Relaxed structures from a DFT study of N on O's site in SrBi2Ta2O9 (Cmc21)

They can include metastable forms and reference structures, such as a clean host or a free molecule. Learned potentials proposed many of the starting structures, and made any amorphous part.

A periodic cell (Bi36NO161Sr18Ta36, atomic moments summing to 0.7 μB), relaxed in r2SCAN:
252
Lattice="12.5713 8.3291 0 12.5713 -8.3291 0 0 0 -16.6749" pbc="T T T"
Bi 7.532 -1.206 -16.314
Bi 17.607 -1.221 -16.308
Bi 5.008 1.583 -16.271
Bi 20.097 1.559 -16.315
Bi 7.55 4.341 -16.325
Bi 17.596 4.339 -16.31
O 10.457 -2.704 -15.517
O 14.691 -2.692 -15.525
O 2.095 0.067 -15.515
O 23.018 0.077 -15.517
O 10.453 2.851 -15.518
O 14.685 2.853 -15.519
O 10.869 -5.508 -15.397
O 14.323 -5.499 -15.375
O 10.872 0.051 -15.401
O 14.265 0.053 -15.398
O 10.866 5.603 -15.403
O 14.266 5.6 -15.403
O 6.295 -2.686 -15.11
O 18.863 -2.667 -15.132
O 6.255 0.089 -15.102
O 18.865 0.097 -15.111
O 6.348 2.88 -15.127
O 18.836 2.871 -15.114
O 12.558 -7.202 -14.095
O 12.568 -1.632 -14.086
O 8.62 -1.002 -14.108
O 16.518 -1.003 -14.107
O 21.174 1.768 -14.102
N 3.981 1.859 -14.121
O 12.569 3.923 -14.082
O 8.621 4.552 -14.103
O 16.518 4.55 -14.109
Ta 14.59 -6.951 -13.992
Sr 12.562 -4.145 -13.992
Ta 10.468 -1.374 -14.011
Ta 14.672 -1.375 -14.011
Sr 12.569 1.398 -13.989
Ta 23.013 1.401 -14.009
Ta 10.464 4.176 -14.011
Ta 14.669 4.176 -14.012
Sr 12.559 6.926 -13.995
Bi 17.581 -4.384 -13.536
Bi 7.533 -4.34 -13.529
Bi 5.03 -1.577 -13.53
Bi 20.105 -1.574 -13.531
Bi 7.547 1.209 -13.529
Bi 17.596 1.211 -13.529
O 14.673 -2.866 -12.75
O 10.452 -2.859 -12.744
O 2.17 -0.079 -12.747
O 23.025 -0.079 -12.74
O 10.452 2.694 -12.742
O 14.682 2.695 -12.743
O 10.872 -5.611 -12.623
O 14.21 -5.615 -12.606
O 10.873 -0.056 -12.62
O 14.267 -0.058 -12.619
O 10.874 5.497 -12.62
O 14.27 5.5 -12.621
O 6.301 -2.869 -12.33
O 18.847 -2.857 -12.31
O 6.262 -0.086 -12.333
O 18.869 -0.088 -12.333
O 6.317 2.692 -12.323
O 18.835 2.686 -12.331
O 16.504 -4.565 -11.363
O 8.617 -4.552 -11.338
O 12.559 -3.915 -11.295
O 3.95 -1.779 -11.325
O 21.199 -1.767 -11.321
O 8.622 1 -11.331
O 16.517 1.003 -11.334
O 12.569 1.63 -11.306
O 12.584 7.196 -11.325
Sr 12.547 -6.949 -11.181
Ta 10.463 -4.175 -11.232
Ta 14.657 -4.181 -11.237
Sr 12.569 -1.397 -11.21
Ta 10.47 1.376 -11.231
Ta 14.672 1.375 -11.232
Sr 12.571 4.149 -11.212
Ta 10.47 6.926 -11.231
Ta 14.674 6.917 -11.218
Bi 17.607 -1.222 -10.758
Bi 20.105 1.561 -10.752
Bi 7.536 4.341 -10.761
Bi 7.539 -1.209 -10.746
Bi 5.03 1.564 -10.75
Bi 17.602 4.336 -10.743
O 10.442 -2.698 -9.963
O 14.686 -2.701 -9.967
O 2.115 0.078 -9.964
O 23.035 0.076 -9.96
O 10.456 2.855 -9.963
O 14.686 2.855 -9.964
O 10.864 -5.499 -9.84
O 14.266 -5.499 -9.838
O 10.874 0.052 -9.841
O 14.265 0.052 -9.841
O 10.889 5.606 -9.843
O 14.264 5.604 -9.838
O 6.268 0.094 -9.552
O 18.87 0.088 -9.555
O 6.296 2.874 -9.556
O 18.84 2.866 -9.55
O 6.301 -2.686 -9.549
O 18.84 -2.688 -9.547
O 8.62 -1.001 -8.557
O 16.518 -1.007 -8.552
O 3.948 1.772 -8.555
O 21.189 1.766 -8.552
O 16.517 4.548 -8.556
O 12.569 -7.185 -8.524
Ta 14.672 -6.926 -8.451
O 12.568 -1.637 -8.529
Ta 10.468 -1.375 -8.453
Ta 14.671 -1.378 -8.455
O 12.574 3.916 -8.524
Ta 10.472 4.179 -8.453
O 8.628 4.556 -8.55
Ta 10.465 -6.928 -8.449
Sr 12.568 -4.156 -8.43
Sr 12.57 1.395 -8.431
Ta 14.67 4.171 -8.448
Sr 12.571 6.953 -8.424
Bi 7.538 -4.343 -7.965
Bi 17.602 -4.336 -7.971
Bi 5.031 -1.565 -7.966
Bi 20.112 -1.566 -7.974
Bi 7.54 1.215 -7.97
Bi 17.6 1.205 -7.969
O 10.453 -2.858 -7.183
O 14.684 -2.861 -7.186
O 2.115 -0.083 -7.185
O 23.026 -0.081 -7.182
O 10.457 2.696 -7.183
O 14.689 2.69 -7.184
O 10.872 -5.609 -7.061
O 14.268 -5.611 -7.059
O 10.873 -0.057 -7.062
O 14.266 -0.06 -7.062
O 10.878 5.498 -7.062
O 14.269 5.495 -7.061
O 6.299 -2.872 -6.771
O 18.843 -2.87 -6.773
O 6.272 -0.093 -6.775
O 18.87 -0.096 -6.772
O 6.3 2.684 -6.779
O 18.839 2.681 -6.771
O 8.622 -4.553 -5.773
O 16.52 -4.551 -5.777
O 3.949 -1.775 -5.775
O 21.195 -1.775 -5.775
O 8.623 1.002 -5.777
O 16.517 0.997 -5.775
Ta 10.47 -4.177 -5.674
Ta 14.673 -4.177 -5.674
O 12.571 -3.925 -5.747
Sr 12.57 -1.402 -5.653
Ta 10.47 1.375 -5.674
Ta 14.67 1.372 -5.673
O 12.571 1.629 -5.747
Ta 10.471 6.927 -5.673
Ta 14.672 6.928 -5.673
O 12.572 7.185 -5.747
Sr 12.573 -6.951 -5.649
Sr 12.571 4.153 -5.649
Bi 7.542 -1.21 -5.187
Bi 17.6 -1.215 -5.191
Bi 5.03 1.564 -5.195
Bi 20.109 1.564 -5.19
Bi 7.543 4.34 -5.195
Bi 17.598 4.342 -5.185
O 10.46 -2.703 -4.401
O 14.688 -2.698 -4.404
O 2.116 0.077 -4.403
O 23.029 0.076 -4.402
O 10.454 2.852 -4.403
O 14.685 2.852 -4.405
O 10.876 -5.501 -4.283
O 14.27 -5.499 -4.28
O 10.875 0.05 -4.283
O 14.265 0.051 -4.281
O 10.877 5.604 -4.284
O 14.268 5.604 -4.284
O 6.3 -2.683 -3.99
O 18.843 -2.686 -3.997
O 6.272 0.096 -3.996
O 18.866 0.094 -3.994
O 6.302 2.869 -4.006
O 18.841 2.87 -3.993
O 12.575 -7.181 -2.964
O 12.574 -1.638 -2.967
O 8.627 -1.017 -3
O 16.519 -1.003 -2.994
O 3.953 1.77 -3.004
O 21.194 1.773 -2.994
O 12.569 3.919 -2.967
O 16.519 4.545 -2.994
O 8.623 4.555 -3.001
Ta 10.472 -6.926 -2.897
Ta 14.678 -6.927 -2.894
Sr 12.575 -4.159 -2.87
Ta 10.473 -1.377 -2.894
Ta 14.67 -1.373 -2.896
Sr 12.569 1.399 -2.871
Ta 10.469 4.179 -2.895
Ta 14.671 4.177 -2.894
Sr 12.572 6.953 -2.872
Bi 7.536 -4.339 -2.413
Bi 17.618 -4.339 -2.417
Bi 5.034 -1.556 -2.409
Bi 20.113 -1.555 -2.417
Bi 7.542 1.222 -2.407
Bi 17.594 1.212 -2.41
O 10.471 -2.858 -1.618
O 14.687 -2.861 -1.626
O 2.116 -0.081 -1.625
O 23.037 -0.074 -1.624
O 10.45 2.696 -1.624
O 14.682 2.694 -1.626
O 10.876 -5.606 -1.504
O 14.281 -5.611 -1.495
O 10.875 -0.057 -1.503
O 14.266 -0.06 -1.501
O 10.871 5.498 -1.504
O 14.265 5.495 -1.504
O 6.297 -2.873 -1.211
O 18.84 -2.853 -1.221
O 6.292 -0.11 -1.23
O 18.871 -0.085 -1.214
O 6.334 2.713 -1.23
O 18.837 2.685 -1.216
O 8.622 -4.55 -0.215
O 16.535 -4.541 -0.205
O 12.583 -3.944 -0.164
O 3.949 -1.772 -0.212
O 21.193 -1.75 -0.235
O 8.621 0.998 -0.214
O 16.517 1.008 -0.221
O 12.568 1.631 -0.187
O 12.569 7.184 -0.188
Sr 12.57 -6.95 -0.105
Ta 10.467 -4.181 -0.114
Ta 14.686 -4.169 -0.119
Sr 12.57 -1.404 -0.09
Ta 10.469 1.374 -0.116
Ta 14.67 1.375 -0.115
Sr 12.567 4.154 -0.094
Ta 10.468 6.932 -0.118
Ta 14.671 6.928 -0.117

A periodic cell (Bi36NO161Sr18Ta36, charge +2, atomic moments summing to 0.8 μB), relaxed in r2SCAN:
252
Lattice="12.5713 8.3291 0 12.5713 -8.3291 0 0 0 -16.6749" pbc="T T T"
Bi 7.616 -1.241 -16.306
Bi 17.581 -1.217 -16.283
Bi 20.097 1.541 -16.331
Bi 17.642 4.318 -16.315
Bi 7.666 4.568 -16.325
O 10.407 -2.701 -15.511
O 14.688 -2.694 -15.52
O 2.037 0.035 -15.508
O 23.047 0.075 -15.502
O 14.721 2.839 -15.511
O 10.452 2.86 -15.532
O 10.858 -5.515 -15.385
O 14.36 -5.494 -15.384
O 14.272 0.044 -15.395
O 10.898 0.05 -15.407
O 10.928 5.601 -15.396
O 14.285 5.586 -15.418
O 6.257 0.082 -15.307
O 6.342 -2.72 -15.102
O 18.839 -2.731 -15.073
O 18.864 0.076 -15.101
O 18.842 2.848 -15.115
O 5.039 2.329 -14.809
N 4.027 1.795 -14.154
O 12.636 -7.158 -14.073
O 12.558 -1.645 -14.08
O 16.528 -1.032 -14.101
O 8.62 -0.918 -14.132
O 21.172 1.723 -14.063
O 12.593 3.916 -14.087
O 8.648 4.597 -14.125
O 16.534 4.557 -14.076
Ta 14.627 -6.934 -13.992
Sr 12.575 -4.16 -14.002
Ta 10.484 -1.368 -14.013
Ta 14.671 -1.378 -14.011
Sr 12.581 1.402 -13.997
Ta 23.006 1.414 -14.005
Ta 10.495 4.187 -14.019
Ta 14.679 4.17 -14.011
Sr 12.6 6.952 -13.986
Bi 7.529 -4.327 -13.531
Bi 5.001 -1.616 -13.532
Bi 20.133 -1.504 -13.491
Bi 7.551 1.183 -13.453
Bi 17.605 1.228 -13.518
Bi 17.492 -4.116 -13.25
O 10.476 2.707 -12.759
O 14.703 -2.862 -12.745
O 10.427 -2.845 -12.739
O 2.205 -0.064 -12.736
O 23.086 -0.067 -12.74
O 14.679 2.697 -12.733
O 10.877 -5.597 -12.622
O 14.272 -5.595 -12.583
O 10.882 -0.052 -12.628
O 14.267 -0.053 -12.615
O 10.898 5.505 -12.621
O 14.281 5.509 -12.63
O 6.244 -0.085 -12.362
O 6.31 -2.866 -12.327
O 18.882 -0.047 -12.308
O 18.828 2.705 -12.329
O 6.289 2.785 -12.329
O 18.847 -2.756 -12.244
O 8.613 1.039 -11.473
O 3.967 -1.789 -11.361
O 21.215 -1.732 -11.353
O 8.607 -4.539 -11.32
O 12.567 -3.894 -11.308
O 16.527 1.029 -11.317
O 12.543 1.63 -11.297
O 12.61 7.196 -11.322
Sr 12.559 -6.951 -11.193
O 16.517 -4.442 -11.247
Ta 10.447 -4.173 -11.231
Ta 14.602 -4.164 -11.205
Sr 12.555 -1.378 -11.196
Ta 10.494 1.393 -11.242
Ta 14.684 1.373 -11.229
Sr 12.59 4.158 -11.216
Ta 10.498 6.93 -11.236
Ta 14.689 6.924 -11.221
Bi 7.522 -1.244 -10.729
Bi 17.611 -1.193 -10.696
Bi 5.036 1.586 -10.717
Bi 20.109 1.565 -10.744
Bi 7.579 4.349 -10.681
Bi 17.602 4.321 -10.749
O 10.445 -2.697 -9.962
O 14.641 -2.67 -9.954
O 2.134 0.082 -9.961
O 23.058 0.08 -9.961
O 10.417 2.865 -9.976
O 14.673 2.86 -9.966
O 10.876 -5.492 -9.845
O 14.258 -5.486 -9.823
O 10.81 0.065 -9.848
O 14.266 0.066 -9.835
O 10.891 5.612 -9.85
O 14.288 5.608 -9.839
O 6.297 -2.686 -9.56
O 6.272 0.106 -9.57
O 18.85 -2.673 -9.516
O 18.887 0.102 -9.522
O 6.331 2.874 -9.528
O 18.842 2.869 -9.546
O 8.594 -1.028 -8.553
O 3.953 1.782 -8.578
O 21.199 1.771 -8.55
O 8.631 4.567 -8.56
O 12.584 -7.182 -8.52
Ta 10.476 -6.929 -8.452
O 12.545 -1.607 -8.527
O 16.513 -1.006 -8.529
O 12.561 3.917 -8.535
O 16.527 4.534 -8.541
Ta 14.674 -6.93 -8.443
Sr 12.558 -4.147 -8.406
Ta 10.453 -1.381 -8.446
Ta 14.661 -1.37 -8.444
Sr 12.559 1.39 -8.426
Ta 10.488 4.179 -8.449
Ta 14.679 4.171 -8.449
Sr 12.579 6.953 -8.425
Bi 7.561 -4.353 -7.976
Bi 17.603 -4.324 -7.955
Bi 5.017 -1.577 -7.955
Bi 7.545 1.21 -7.962
Bi 20.125 -1.555 -7.938
Bi 17.594 1.214 -7.948
O 10.448 -2.858 -7.177
O 14.658 -2.853 -7.179
O 2.131 -0.078 -7.178
O 23.031 -0.076 -7.178
O 10.445 2.698 -7.191
O 14.682 2.695 -7.183
O 10.878 -5.608 -7.063
O 14.28 -5.61 -7.052
O 10.849 -0.053 -7.065
O 14.254 -0.051 -7.057
O 10.875 5.501 -7.063
O 14.268 5.497 -7.066
O 6.305 -2.883 -6.788
O 18.847 -2.872 -6.756
O 6.266 -0.096 -6.779
O 18.865 -0.093 -6.751
O 6.299 2.673 -6.768
O 18.848 2.685 -6.766
O 8.618 -4.575 -5.779
O 16.528 -4.529 -5.781
O 3.956 -1.782 -5.782
O 21.2 -1.774 -5.759
O 8.616 1.001 -5.765
O 16.519 1.006 -5.772
O 12.563 1.633 -5.753
Ta 10.465 -4.188 -5.665
Ta 14.679 -4.178 -5.669
O 12.566 -3.937 -5.726
Sr 12.56 -1.406 -5.654
Ta 10.471 1.375 -5.672
Ta 14.667 1.368 -5.673
Ta 10.478 6.928 -5.67
Ta 14.678 6.923 -5.671
O 12.578 7.185 -5.744
Sr 12.571 -6.95 -5.646
Sr 12.575 4.153 -5.649
Bi 7.576 -1.219 -5.23
Bi 17.599 -1.237 -5.196
Bi 20.127 1.547 -5.185
Bi 5.064 1.552 -5.196
Bi 7.553 4.318 -5.186
Bi 17.628 4.279 -5.245
O 10.434 -2.707 -4.4
O 14.69 -2.698 -4.402
O 2.119 0.068 -4.388
O 23.026 0.068 -4.39
O 14.683 2.85 -4.402
O 10.462 2.857 -4.407
O 10.856 -5.509 -4.276
O 14.291 -5.507 -4.272
O 10.871 0.056 -4.289
O 14.263 0.053 -4.285
O 10.886 5.599 -4.283
O 14.28 5.602 -4.284
O 6.333 -2.726 -4.04
O 18.869 -2.668 -4.011
O 6.299 0.069 -4.033
O 18.883 0.054 -3.971
O 6.335 2.835 -3.988
O 18.839 2.838 -3.998
O 12.553 -7.196 -2.954
O 12.556 -1.634 -2.997
O 8.635 -0.975 -3.014
O 16.518 -1.015 -2.982
O 21.182 1.757 -2.993
O 12.591 3.928 -2.95
O 8.622 4.537 -3.005
O 16.534 4.541 -3.014
Ta 14.667 -6.931 -2.889
Sr 12.565 -4.16 -2.872
Ta 10.487 -1.378 -2.895
Ta 14.665 -1.375 -2.899
Sr 12.57 1.4 -2.877
Ta 23.038 1.392 -2.885
O 3.958 1.727 -2.896
Ta 10.468 4.179 -2.897
Ta 14.675 4.165 -2.899
Sr 12.583 6.94 -2.884
Bi 5.039 -1.691 -2.543
Bi 20.088 -1.538 -2.504
Bi 7.606 1.179 -2.484
Bi 7.556 -4.387 -2.416
Bi 17.582 1.175 -2.401
Bi 17.613 -4.391 -2.339
O 10.455 -2.858 -1.614
O 14.609 -2.836 -1.62
O 2.073 -0.064 -1.599
O 22.958 -0.088 -1.605
O 10.467 2.69 -1.632
O 14.718 2.697 -1.616
O 10.867 -5.615 -1.497
O 14.246 -5.601 -1.5
O 10.902 -0.059 -1.511
O 14.257 -0.049 -1.513
O 10.857 5.493 -1.502
O 14.303 5.505 -1.505
O 6.282 -2.921 -1.251
O 6.329 -0.182 -1.33
O 18.906 -2.888 -1.238
O 18.875 -0.114 -1.21
O 6.249 2.531 -1.162
O 18.833 2.659 -1.199
O 16.512 -4.479 -0.332
O 8.651 0.941 -0.257
O 8.618 -4.583 -0.22
O 3.987 -1.648 -0.201
O 16.521 0.951 -0.217
O 12.591 1.636 -0.181
O 12.532 7.17 -0.211
Sr 12.59 -6.941 -0.09
Ta 10.465 -4.181 -0.112
Ta 14.688 -4.172 -0.127
O 12.552 -3.948 -0.138
O 21.214 -1.881 -0.089
Ta 2.129 -1.41 -0.112
Sr 12.581 -1.412 -0.099
Bi 4.945 1.077 -0.1
Ta 10.478 1.37 -0.121
Ta 14.67 1.367 -0.116
Sr 12.589 4.147 -0.105
Ta 10.538 6.937 -0.108

A periodic cell (Bi36NO161Sr18Ta36, charge +5), relaxed in r2SCAN with forces of up to 0.12 eV/Å left:
252
Lattice="12.5713 8.3291 0 12.5713 -8.3291 0 0 0 -16.6749" pbc="T T T"
Bi 17.603 -1.147 -16.496
Bi 7.507 -1.279 -16.427
Bi 20.05 1.546 -16.362
Bi 17.608 4.323 -16.313
Bi 7.639 4.566 -16.345
O 10.38 -2.722 -15.489
O 14.698 -2.717 -15.509
O 2.233 0.081 -15.52
O 23.024 0.056 -15.481
O 10.454 2.832 -15.52
O 14.755 2.848 -15.523
O 10.824 -5.553 -15.384
O 14.444 -5.522 -15.377
O 10.876 0.031 -15.417
O 14.394 0.038 -15.38
O 6.231 0.138 -15.365
O 10.912 5.577 -15.41
O 14.319 5.605 -15.406
O 18.807 0.075 -15.154
O 6.308 -2.702 -15.121
O 18.797 -2.688 -15.133
O 18.801 2.836 -15.107
O 5.015 2.524 -14.992
O 8.631 4.602 -14.159
O 12.649 -7.209 -14.084
O 12.552 -1.636 -14.144
O 8.603 -0.909 -14.087
N 4.364 1.938 -14.065
O 12.6 3.928 -14.103
O 16.544 4.547 -14.063
Ta 14.505 -6.993 -14.032
Sr 12.572 -4.173 -14.008
Ta 10.504 -1.378 -14.026
Ta 14.581 -1.365 -14.018
Sr 12.571 1.417 -14.018
Ta 22.915 1.402 -14.006
O 21.1 1.694 -14.009
Ta 10.468 4.168 -14.028
Ta 14.676 4.159 -14.008
Sr 12.561 6.877 -13.991
O 16.546 -1.33 -13.873
Bi 17.222 -3.418 -13.574
Bi 7.623 0.927 -13.568
Bi 7.52 -4.324 -13.531
Bi 4.953 -1.67 -13.501
Bi 20.188 -1.49 -13.489
Bi 17.639 1.241 -13.518
O 4.862 2.092 -12.938
O 14.542 -2.882 -12.774
O 2.246 -0.09 -12.768
O 10.477 2.695 -12.763
O 10.478 -2.841 -12.74
O 23.072 -0.076 -12.742
O 14.677 2.682 -12.743
O 10.881 -5.63 -12.646
O 14.424 -5.642 -12.626
O 10.91 -0.065 -12.649
O 14.253 -0.061 -12.622
O 10.89 5.494 -12.629
O 14.284 5.494 -12.623
O 18.838 -2.776 -12.373
O 6.281 -0.163 -12.357
O 6.293 -2.906 -12.319
O 18.929 -0.029 -12.311
O 18.818 2.688 -12.336
O 8.625 0.97 -11.505
O 8.619 -4.538 -11.388
O 16.555 -4.155 -11.401
O 3.968 -1.817 -11.354
O 21.208 -1.755 -11.372
O 12.563 -4.004 -11.304
O 16.52 1.017 -11.307
Ta 10.486 1.371 -11.251
O 12.547 1.618 -11.296
O 12.617 7.212 -11.328
Sr 12.569 -6.922 -11.179
Ta 10.47 -4.189 -11.241
Ta 14.691 -4.164 -11.223
Sr 12.555 -1.425 -11.184
Ta 14.673 1.373 -11.223
Sr 12.582 4.138 -11.226
Ta 10.508 6.925 -11.236
Ta 14.684 6.918 -11.223
Bi 20.101 1.546 -10.777
Bi 7.52 -1.296 -10.737
Bi 17.584 -1.175 -10.676
Bi 17.584 4.291 -10.733
Bi 7.602 4.4 -10.617
Bi 4.901 1.407 -10.406
O 10.458 -2.724 -9.959
O 14.597 -2.681 -9.962
O 2.205 0.084 -9.976
O 10.402 2.84 -9.985
O 14.665 2.859 -9.966
O 10.814 0.037 -9.859
O 23.053 0.062 -9.95
O 10.895 5.604 -9.867
O 10.832 -5.523 -9.844
O 14.4 -5.504 -9.843
O 14.265 0.054 -9.841
O 14.283 5.606 -9.833
O 6.292 -2.732 -9.551
O 6.289 2.858 -9.648
O 18.865 -2.643 -9.522
O 6.258 0.004 -9.502
O 18.888 0.111 -9.523
O 18.845 2.844 -9.55
O 8.623 4.564 -8.65
O 12.625 -7.179 -8.573
O 16.517 -1.029 -8.57
O 12.552 -1.607 -8.519
Ta 14.654 -1.379 -8.454
O 8.598 -1.035 -8.521
O 21.174 1.728 -8.481
O 12.532 3.909 -8.541
Ta 10.51 4.157 -8.459
O 16.53 4.502 -8.518
Ta 14.619 -6.952 -8.415
Sr 12.576 -4.152 -8.441
Ta 10.463 -1.388 -8.449
Sr 12.563 1.372 -8.44
Ta 23.007 1.399 -8.448
O 3.988 1.679 -8.447
Ta 14.683 4.17 -8.449
Sr 12.561 6.939 -8.415
Bi 7.568 -4.352 -7.991
Bi 17.604 1.237 -7.972
Bi 17.617 -4.3 -7.923
Bi 5.025 -1.601 -7.937
Bi 20.133 -1.505 -7.931
Bi 7.635 1.161 -7.909
O 10.472 -2.866 -7.177
O 14.664 -2.862 -7.19
O 2.094 -0.105 -7.177
O 23.079 -0.076 -7.173
O 10.408 2.696 -7.196
O 14.655 2.688 -7.188
O 10.91 -5.617 -7.079
O 14.283 -5.617 -7.054
O 10.851 -0.055 -7.076
O 14.274 -0.055 -7.06
O 10.836 5.492 -7.073
O 14.264 5.484 -7.063
O 6.326 -2.892 -6.78
O 18.863 -2.863 -6.768
O 6.28 -0.097 -6.756
O 18.857 -0.085 -6.764
O 6.34 2.676 -6.796
O 18.847 2.693 -6.774
O 8.631 -4.59 -5.799
O 16.545 -4.511 -5.827
O 3.958 -1.785 -5.772
O 21.19 -1.742 -5.758
O 8.619 0.988 -5.803
O 16.531 1.026 -5.754
O 12.542 1.627 -5.756
Ta 10.476 -4.197 -5.679
Ta 14.688 -4.17 -5.671
O 12.586 -3.947 -5.713
Sr 12.563 -1.412 -5.665
Ta 10.495 1.372 -5.67
Ta 14.683 1.364 -5.685
Sr 12.572 4.152 -5.651
Ta 10.477 6.925 -5.668
Ta 14.678 6.911 -5.665
O 12.575 7.159 -5.729
Sr 12.568 -6.959 -5.628
Bi 5.112 1.518 -5.266
Bi 17.634 4.253 -5.271
Bi 7.598 -1.26 -5.214
Bi 17.602 -1.234 -5.206
Bi 20.15 1.547 -5.206
Bi 7.576 4.316 -5.199
O 10.428 -2.727 -4.394
O 14.711 -2.701 -4.402
O 2.124 0.063 -4.387
O 23.026 0.056 -4.379
O 10.444 2.846 -4.395
O 14.677 2.848 -4.407
O 10.856 -5.523 -4.29
O 14.339 -5.512 -4.274
O 10.849 0.044 -4.295
O 14.268 0.052 -4.293
O 10.871 5.588 -4.289
O 14.283 5.597 -4.277
O 6.321 0.065 -4.054
O 6.336 -2.752 -4.047
O 18.881 -2.675 -4.032
O 18.893 0.05 -3.991
O 6.358 2.817 -4.026
O 18.847 2.826 -4.013
O 12.553 -7.179 -2.955
O 12.55 -1.628 -3.015
O 8.631 -0.994 -3.003
O 16.527 -1.019 -2.961
O 21.177 1.758 -2.996
O 12.589 3.928 -2.96
O 8.623 4.543 -2.98
O 16.537 4.525 -2.994
Ta 10.465 -6.933 -2.893
Sr 12.567 -4.164 -2.89
Ta 10.492 -1.391 -2.901
Ta 14.671 -1.366 -2.906
Ta 2.108 1.396 -2.894
Sr 12.57 1.392 -2.885
Ta 10.476 4.179 -2.894
Ta 14.666 4.164 -2.917
Sr 12.58 6.949 -2.89
O 3.975 1.703 -2.803
Bi 5.001 -1.726 -2.586
Bi 20.118 -1.543 -2.559
Bi 7.62 1.187 -2.542
Bi 17.587 1.231 -2.485
Bi 7.572 -4.384 -2.422
Bi 17.619 -4.371 -2.404
O 10.485 -2.848 -1.589
O 14.559 -2.824 -1.616
O 2.053 -0.065 -1.598
O 22.998 -0.072 -1.585
O 10.505 2.704 -1.611
O 14.703 2.698 -1.627
O 10.856 -5.6 -1.508
O 14.239 -5.6 -1.502
O 10.905 -0.051 -1.522
O 14.258 -0.051 -1.515
O 10.884 5.512 -1.509
O 14.293 5.503 -1.504
O 6.316 -0.177 -1.384
O 18.884 -2.826 -1.259
O 18.898 -0.073 -1.261
O 6.289 -2.892 -1.249
O 6.253 2.555 -1.213
O 18.82 2.674 -1.225
O 16.516 -4.414 -0.395
O 3.99 -1.683 -0.27
O 8.64 0.949 -0.27
O 16.539 0.968 -0.297
Bi 4.909 1.103 -0.268
Sr 12.558 -6.938 -0.154
O 8.604 -4.568 -0.237
Ta 10.455 -4.191 -0.111
Ta 14.689 -4.171 -0.144
O 12.548 -3.979 -0.082
O 21.212 -1.882 -0.107
Sr 12.582 -1.421 -0.144
Ta 10.454 1.353 -0.135
Ta 14.68 1.389 -0.144
O 12.626 1.6 -0.136
Sr 12.583 4.131 -0.105
Ta 10.53 6.927 -0.105
Ta 14.706 6.901 -0.132
O 12.562 7.192 -0.134
